Within optPBE-vdW, Ta2VSi2Ge (space group Cmmm) is found to have a volume of 15.6 Å³ per atom.

Within GGA-PBEsol, tetragonal intermetallic AuLi4 (space group I4/mmm) is found to have a lowest optical phonon at the zone centre (negative if imaginary) of 144.2 cm⁻¹.

Within r²SCAN, pyrargyrite (Ag3SbS3) (space group R3c) is found to have a formation energy of -0.23 eV per atom. Experimentally, it has a formation enthalpy of -141 kJ/mol, or -0.209 eV per atom (at 298 K, by electromotive force measurements).

monoclinic InGa2AlAs2P2 (space group P2) was studied in r²SCAN, where its mean distance from P to its 4 nearest neighbours equals 2.431 Å and its mean distance from As to its 4 nearest neighbours equals 2.486 Å.

rhombohedral intermetallic Ir4Cu3 (space group R3) was studied in r²SCAN, where its volume equals 13.2 Å³ per atom.

cubic intermetallic Pd3In (space group Pm-3m) was studied in GGA-PBEsol, where its formation energy equals -0.44 eV per atom. Measurements on Pd3In (I4/mmm) find a formation enthalpy of -212.6 kJ/mol (powder, 320 K, liquid-tin solution calorimetry).

rhombohedral barium nitride hydride (space group R3m) was studied in LDA, where its volume equals 22.0 Å³ per atom. In experiments on Ba2NH (R-3m), the volume is 23.97 Å³/atom (293 K, diffraction).

Within LDA, tetragonal MoSbBi (space group I4/mmm) (2 GPa) is found to have a volume of 23.7 Å³ per atom.

Within evGW0@r2SCAN, trigonal TiAs2O6H2 (space group P-3) is found to have a calculated smallest direct gap of 5.650 eV.

triclinic Cd4Zn2Se2Te3S (space group P1) was studied in LDA, where its calculated band gap equals 0.46 eV.

tetragonal intermetallic WCu2Ni (space group P4/mmm) (keeping the WRu2Ni lattice) was studied in SOGGA, where its density of states within about 0.2 eV of the Fermi level equals 1.297 states/eV per atom, its mean Fermi velocity equals 2.072 10⁵ m/s, its spin polarisation near the Fermi level equals -23.39 % and its largest spin moment on one atom equals 0.850 μB.

Within r²SCAN, orthorhombic magnesium mercury oxide (Mg7HgO8) (space group Pmmm) is found to have a mean electron effective mass of 0.40 electron masses.

Within r²SCAN, monoclinic SrAu2GeS2Se2 (space group C2) is found to have a volume of 26.2 Å³ per atom.

Within AM05+SOC, rhombohedral intermetallic Y2Rh3Zn (space group R-3m) is found to have a density of states within about 0.2 eV of the Fermi level of 0.598 states/eV per atom.

Within r²SCAN, tetragonal Ti4Si3GeSe4 (space group I-42m) (remark: without LO-TO splitting) is found to have a highest zone-center phonon frequency of 430 cm⁻¹.

Within PBEsol+U, tetragonal copper indium aluminum selenide (CuIn4AlSe8) (space group P-42m) is found to have a mean electron effective mass of 0.10 electron masses.

Within GGA-PBEsol, monoclinic Y6N3S2O (space group C2/m) (keeping the Sc6N3S2O lattice) is found to have a lowest optical phonon at the zone centre (negative if imaginary) of 171.7 cm⁻¹.

orthorhombic intermetallic MgAgAl (space group Cmcm) (keeping the MgCuAl lattice) was studied in GAM (remark: doubtful: it relaxed to a cell whose proportions differ from the given one's by over 8%), where its density of states within about 0.2 eV of the Fermi level equals 0.331 states/eV per atom.

Within PET-OMAD-S (machine-learned potential), V5RuGa2 (space group P-4m2) is found to have a bulk modulus of 184 GPa.

Within r²SCAN, Na2TlPBr6 (space group R-3) is found to have a formation energy of -1.11 eV per atom.

Within r²SCAN, tetragonal Ca8SnGeP2 (space group I4/mmm) (1 GPa) is found to have a change in volume of -2.286 %.

tetragonal Au2ZnGeTe4 (space group I-4) was studied in r²SCAN (remark: without LO-TO splitting), where its highest zone-center phonon frequency equals 208 cm⁻¹.

Mg6LaZr (space group P4/mmm) was studied in PET-OMat-S (machine-learned potential), where its lowest optical phonon at the zone centre (negative if imaginary) equals 42.17 cm⁻¹.

orthorhombic molybdenum difluoride dioxide (space group Pmc21) was studied in rVV10, where its volume equals 20.2 Å³ per atom.